At the DFT-PBE level, a two-dimensional structure of NbOTe shows an electronic DOS in a window of about ±0.2 eV centered on the Fermi energy of 1.051 states/eV per atom.
At the DFT (LDA) level, ottemannite tin sesquisulfide shows a computed band-gap energy of 0.4 eV. In experiments on it, the band gap is 1.1 eV (single crystal, XPS and inverse photoemission).
According to hybrid DFT (HSE06), a sheet of HfSnS2Se2 (+3% biaxial strain in its plane) has an ionization potential of 6.5 eV.
According to HSE06@PBE, Li6NBr3 (Fm-3m, #225) (12 GPa) has a computed band-gap energy of 3.7 eV.
At the LDA (VWN) level, a sheet of TiSSe shows a D(EF) of 0.299 states/eV per atom.
According to GW (G0W0 from PBE), 4H-zinc sulfide (P63mc, #186) (initial symmetry P63mc, configuration 1) has a computed direct gap Eg,dir of 3.124 eV. As measured, it has a band gap of 3.85 eV (4H).
According to optB88-vdW, a two-dimensional structure of InSbSeTe2 (remark: doubtful) has an electron affinity of 5.0 eV.
At the DFT (r2SCAN) level, a two-dimensional structure of germanium telluride (in-plane εxx = εyy = +1%) shows an average nearest-neighbour interatomic distance of 2.713 Å, a thickness between the outermost atoms of 2.882 Å, a shortest Te–neighbor distance in the first coordination shell of 2.713 Å and a longest Te bond length in the first coordination shell of 3.422 Å.
At the PET-OMat-S (machine-learned potential) level, NbCoCu (Imma) (-0.8% biaxial strain in the (001) plane) shows an elastic strain energy of 1.451 meV atom⁻¹ and an avg. in-plane stress (+ = tension) of -2.202 GPa.
At the DFT-PBEsol level, a two-dimensional structure of Cr3Se4 (uniaxial Δa/a0 = +2%, with a the shortest lattice vector) shows an average nearest-neighbour interatomic distance of 2.495 Å, a thickness between the outermost atoms of 8.956 Å, a shortest Se–neighbor distance in the first coordination shell of 2.432 Å, a longest Se bond length in the first coordination shell of 2.688 Å and a resulting in-plane strain in the transverse direction of -0.530 %.
According to DFT-PBE, Zr2CSn MAX phase has a volume per atom of 18 Å3/atom.
At the HSEsol level, InGaO3 (Cm, #8) (+1% uniaxial deformation along [010]) shows a computed band-gap energy of 2.7 eV. Measurements on unstrained InGaO3 (β-Ga2O3 type, C2/m) find a band gap of 3.3 eV (approximate).
At the DFT-PBE level, Cd4SSeTe2 (R3m, #160) (+3% (0001) biaxial strain) shows an elastic strain energy of 11.60 meV atom⁻¹ and an avg. in-plane stress (+ = tension) of 2.004 GPa.
According to PBE+D3(BJ), Zr2Te2SeS (P3m1, #156) has a ρλ figure of merit for c-axis transport of 404.9 10⁻¹⁶ Ω m².
According to DFT (r2SCAN), tin disulfide (I-42d, #122) has a unit-cell edge length a of 5.897 Å, a cell length c of 9.930 Å, a calculated density of 3.517 g/cc and an average nearest-neighbour interatomic distance of 2.409 Å. Measurements on SnS2 (hexagonal, P-3m1) find a density of 4.51 g/cm³.
According to DFT (r2SCAN), Hg3Se2Te (P-3m1, #164) (remark: doubtful) has a formation enthalpy of -0.1 eV per atom.
According to SCAN, a two-dimensional structure of GeSnI4 has an ionization potential of 6.1 eV.
At the DFT-PBEsol level, MgCoO2 (R-3m) (at 6 GPa) shows a volume per atom of 9 Å3/atom.
At the PET-MAD-S 1.6+D3(BJ) (machine-learned potential) level, calcium orthostannate (Pbam, #55) (-0.5% uniaxial deformation along [001]) shows a volume per atom of 13 Å3/atom. In experiments on unstrained Ca2SnO4 (Pbam), the volume is 13.02 Å³/atom (diffraction).
According to SevenNet-0 (machine-learned potential), KNaGa2O4 (P1, #1) has a formation enthalpy of -1.8 eV per atom.
At the DFT (r2SCAN) level, Al4PAs2Sb (Cm) (remark: doubtful) shows an electron band mass of 0.33 m₀.
At the DFT-PBEsol level, KBiTi2Se6 (P4/mmm, #123) (remark: doubtful) shows an electronic DOS in a window of about ±0.2 eV centered on the Fermi energy of 0.334 states/eV per atom.
At the SevenNet-l3i5 (machine-learned potential) level, zinc tin arsenide (P-4m2, #115) shows a formation enthalpy of -0.2 eV per atom. When ZnSnAs2 (I-42d) is measured, the formation enthalpy is -58.6 kJ/mol.
According to DFT (LDA), Ni5Zn2Al3 (P4/mmm) (+1% biaxial strain in the (100) plane) has a volume per atom of 11 Å3/atom.